## CsH2I (Pmmn)
PBEsol+D3(BJ) results
remark: doubtful
hole effective mass (harmonic mean over directions): 1.290 mₑ

## NaAuI3 (C2/m), (100) surface, 11.0 Å film
rVV10 results
electron affinity (EA): 5.18 eV

## beta-cristobalite silica (Fd-3m)
MACE-MPA-0 (machine-learned potential) results
V/N: 17.3 Å³/atom
measured: volume = 15.04 Å³/atom (diffraction)

## CuAgIrBr6 (R3)
rVV10 results
density of electronic states g(E) within roughly 0.4 eV on either side of the Fermi level: 0.770 states/eV per atom
spin polarization ratio near the Fermi energy: -20.13 %
highest spin moment of any atom: 0.299 Bohr magnetons
Ag2IrBr6–Cu2IrBr6 mixing energy (R-3 endmembers as reference): 3.552 meV per atom

## Nb6Si3S3TeSe2 (P31m)
r²SCAN+D3(BJ) results
V/N: 20.0 Å³/atom

## HfZn3AlGa2 (C2/m)
hybrid DFT (HSE06) results
theoretical band gap: 0.00 eV

## Ca2Pt3PdZn4 (P-4m2), Li substituting for Zn (site 2 of 3), 1 in 16
DFT (PBEsol) results
density of electronic states g(E) within roughly 0.4 eV on either side of the Fermi level: 0.316 states/eV per atom

## ordered Sn0.1Ge0.3Si0.6 (R3m), As at the Si position (site 6 of 6), substituted fraction x = 1/42
DFT (PBEsol) results
a-axis length: 3.969 Å
c-axis length: 48.53 Å
mean dopant-site bond length (CN = 4): 2.465 Å
relative change in volume per atom: 0.078 %